{"formula": "In3GaSe3S", "case": "free-standing 2D crystal, +1.5% biaxial strain in its plane", "xc": "PBEsol", "remark": "doubtful", "direction-averaged hole mass m_h (harmonic mean) [m0]": 3.020}
{"formula": "HgZnSSe", "sg": "R3m", "case": "-1.2% uniaxial strain along [0001]", "xc": "PBEsol", "mean ε_trans [%]": 0.425}
{"formula": "fresnoite (Ba2TiSi2O8)", "xc": "LDA", "calculated band gap [eV]": 4.05}
{"formula": "InGaN2", "sg": "P-6m2", "xc": "r2SCAN", "density ρ [g/cm3]": 6.696, "mean distance to the closest neighbouring atom [Å]": 2.063, "a [Å]": 3.573, "length of lattice vector c [Å]": 4.769, "average distance from the Ga site to its 5 nearest neighbors [Å]": 2.191}
{"formula": "wurtzite ZnS", "case": "-0.75% biaxial strain in the (10-10) plane", "xc": "Stillinger-Weber (force field)", "cell volume per atom [Å^3/atom]": 19.6, "measured": "unstrained ZnS (P63mc): volume = 19.81 Å³/atom (diffraction)"}
{"formula": "Si2C3", "sg": "I-4m2", "case": "-1.2% uniaxial strain along [001]", "xc": "GFN1-xTB (tight binding)", "ΔE vs. the undeformed cell [meV/atom]": 1.415, "applied uniaxial stress (σ > 0 for tension) [GPa]": -3.738}
{"formula": "Hf3C2N", "sg": "C2/m", "case": "+0.75% biaxial strain in the (010) plane", "xc": "r2SCAN", "cell volume per atom [Å^3/atom]": 12.3}
{"formula": "TaWN2", "sg": "P3m1", "case": "+1.6% biaxial strain in the (0001) plane", "xc": "r2SCAN+rVV10", "density of states within about 0.2 eV of the Fermi energy [states/eV per atom]": 0.580}
{"formula": "NaScNb2O6", "sg": "P4/mmm", "xc": "PBE", "cell volume per atom [Å^3/atom]": 12.6}
{"formula": "In3Sn", "sg": "Cmmm", "case": "+1.5% biaxial strain in the (010) plane, other dimensions held", "xc": "PET-OMAD-S (machine-learned potential)", "remark": "doubtful: it relaxed to a cell whose proportions differ from the given one's by over 8%", "ΔE vs. the undeformed cell [meV/atom]": 3.164, "mean in-plane stress (negative in compression) [GPa]": 1.259}
{"formula": "Y4Sb2Te3", "sg": "P-43m", "case": "at 8 GPa", "xc": "r2SCAN", "cell volume per atom [Å^3/atom]": 33.9}
{"formula": "hexagonal Ni2In", "sg": "P63/mmc", "case": "at 6 GPa", "xc": "LDA", "density of states within about 0.2 eV of the Fermi energy [states/eV per atom]": 0.655}